[PBE0] Hf₃Ge₃N₈ (R3̄m, no. 166), (112̄0) plane strained biaxially by -1.5%: calculated lowest direct band-gap energy E_dir = 3.507 eV
[LDA] NaK₂I₃ (I4/mmm, no. 139): bulk modulus B = 19 GPa
[PET-OMat-S (machine-learned potential)] Sn₂GeSi₇ (Imm2, no. 44) (remark: without LO-TO splitting): top zone-centre optical mode = 459 1/cm
[PBEsol] Ba2PdH4 (I4/mmm): calculated energy gap = 1.53 eV
[r2SCAN+D3(BJ)] Mg2GeSiN4 (I-4): ΔH_f = -1.08 eV/atom
[WC] YNiAs (P6₃/mmc, no. 194): D(E) averaged from about 0.2 eV below to about 0.2 eV above E_F = 0.461 states/eV per atom
[r2SCAN] InAlGaAs₂P (Cm, no. 8): ΔH_f = -0.46 eV/atom
[r2SCAN0+SOC] Cu₂CdSiSeTe₃ (Cm, no. 8): calculated energy gap = 2.03 eV
[PBEsol] NbRhCo₂ (P4/mmm, no. 123): D(E) averaged from about 0.2 eV below to about 0.2 eV above E_F = 0.858 states/eV per atom, mean magnitude of the group velocity on the Fermi surface = 3.150 10⁵ m/s, shear modulus (VRH average) = 149.8 GPa, Young's modulus E in the Hill approximation = 378.7 GPa, elastic stiffness coefficient c11 = 416.6 GPa, elastic stiffness coefficient c12 = 206.1 GPa
[B1WC] HfTi3Si2C6 (P3m1): calculated energy gap = 1.52 eV
[PBEsol] Mo₂RhAl₉ (P312, no. 149): bulk modulus B = 141 GPa
[HSE06] Ta₂NbAsP₂ (Amm2, no. 38), -1% axial strain in the [001] direction (remark: without LO-TO splitting): top zone-centre optical mode = 386 1/cm
[LDA] BaLaPd₂Sb₂ (P3̄m1, no. 164) (remark: doubtful: it includes the strain energy of another functional's geometry): ΔH_f = -1.01 eV/atom
[PET-OMat-S (machine-learned potential)] ZnGePAs (R3m, no. 160), at 1 GPa: lowest q = 0 optical phonon frequency ν_opt (minus sign if imaginary) = 62.50 1/cm
[PBEsol] NbRh (P2/m), at 3 GPa: mean atomic volume = 15.2 Å^3/atom [lab value: NbRh (P4/mmm) at ambient pressure: volume = 15.38 Å³/atom (diffraction)]
[PBEsol] K₄STe (R3̄m, no. 166) (remark: doubtful: two programs disagree under PBEsol): hole effective mass (harmonic mean over directions) = 1.936 mₑ
[AK13] Y₂BiSbS₆ (Pm, no. 6) (remark: doubtful): electron effective mass m* = 0.90 mₑ
[r2SCAN] BaScF5 (P4/mmm), on the lattice of BaYF5: relative permittivity ε_r (electronic contribution, averaged over directions) = 2.705, zero-frequency electronic refractive index (directional average) = 1.645, birefringence Δn (n_e − n_o) = -0.055
[PBEsol+DMFT] VPt2 (Cmcm): calculated energy gap = 0.00 eV
[SevenNet-l3i5 (machine-learned potential)] Cs₂AuCl (P4/mmm, no. 123): lowest q = 0 optical phonon frequency ν_opt (minus sign if imaginary) = 28.79 1/cm
[PET-OMAD-S (machine-learned potential)] Ag₃BiTe₄ (I4̄2m, no. 121): lowest q = 0 optical phonon frequency ν_opt (minus sign if imaginary) = 25.84 1/cm
[HSE06] CaMgSeS (Amm2, no. 38): avg. distance from Se to its 5 NNs = 2.767 Å
[HSE06] NiWO₄ (nickel tungstate) (P2/c, no. 13), (100)-plane biaxial strain: +3%, cell clamped out of plane (remark: not the ground state): total magnetic moment per atom = 0.33 μ_B/atom
[r2SCAN] Zr₂RuRh (Fm3̄m, no. 225): ΔH_f = -0.76 eV/atom
[HSE12s] pyrite-type GeN₂: calculated energy gap = 4.08 eV
[rVV10] Hf₃TaSe₆Te₂ (P2/m, no. 10) (remark: without LO-TO splitting): top zone-centre optical mode = 217 1/cm
[SCAN] Hf₃ZrC₂N₂ (P4mm, no. 99): mean atomic volume = 12.0 Å^3/atom
[LDA] ScPdAs (F-43m): mean atomic volume = 18.0 Å^3/atom
[r2SCAN+SOC] Mg2STe (P3m1), at 1 GPa: calculated lowest direct band-gap energy E_dir = 1.896 eV
[PBEsol+D3(BJ)] chalcopyrite GaAlAs₂: calculated lowest direct band-gap energy E_dir = 1.274 eV
[PBEsol] Hf₄GaC₂Se (P6̄m2, no. 187): ΔH_f = -1.03 eV/atom
[r2SCAN] antiperovskite Cr3GaN (Pm-3m): mean atomic volume = 11.0 Å^3/atom